Calculated properties

InAl5As3Sb3 (P3m1) / SevenNet-l3i5 (machine-learned potential) (remark: without LO-TO splitting) / highest Γ-point phonon frequency: 346 cm-1
PtRbCsH$_{2}$ (No. 160) / PBEsol / incompressibility: 14 GPa
Al$_{2}$NiY (No. 63) / LDA (remark: doubtful: the average over energy may be far from the value at the Fermi level itself, and can even change the other way) / D(E) averaged from about 0.2 eV below to about 0.2 eV above E$_{F}$: 0.481 states/eV per atom
chalcopyrite CuInS2 (I-42d), -3% biaxial strain in the (001) plane / SOGGA / volume: 20.1 Å³ per atom; vs expt.: unstrained CuInS2 (I-42d): volume = 21.20 Å³/atom (diffraction)
Al$_{2}$GaP$_{2}$As (No. 119) / PBEsol+D3(BJ) / second-order elastic constant C$_{13}$: 66.20 GPa / second-order elastic constant C$_{33}$: 127.0 GPa / second-order elastic constant C$_{44}$: 57.69 GPa / ν$_{H}$: 0.280 / Vickers hardness (empirical model): 6.757 GPa / polycrystalline longitudinal sound velocity: 6.497 km/s
TiNbSi$_{4}$ (No. 12) / r²SCAN / volume: 14.3 Å³ per atom
wurtzite CdSe (No. 186), +1.5% uniaxial strain along [11-20] / TPSSh / calculated bandgap: 1.37 eV; vs expt.: unstrained CdSe (P63mc): band gap = 1.7 eV (bulk)
TeS$_{2}$ (No. 164), -3% biaxial strain in the (0001) plane / PET-OMat-S+D3(BJ) (machine-learned potential) / volume: 22.8 Å³ per atom
Nb4B2SnS (P-6m2) / PBEsol / bulk resistivity at room temperature: 19.8 μΩ·cm
InCsCl$_{2}$ (No. 166) / LDA / lowest zone-center optical phonon frequency (negative if imaginary): 38.69 cm-1
InCdPSe (No. 160) / HISS / highest phonon frequency at q = 0 for the cell used in the calculation: 353.6 cm-1
Ba2LaTaO6 (C2/m), -2% biaxial strain in the (001) plane / r2SCAN+D3(BJ) / calculated bandgap: 4.09 eV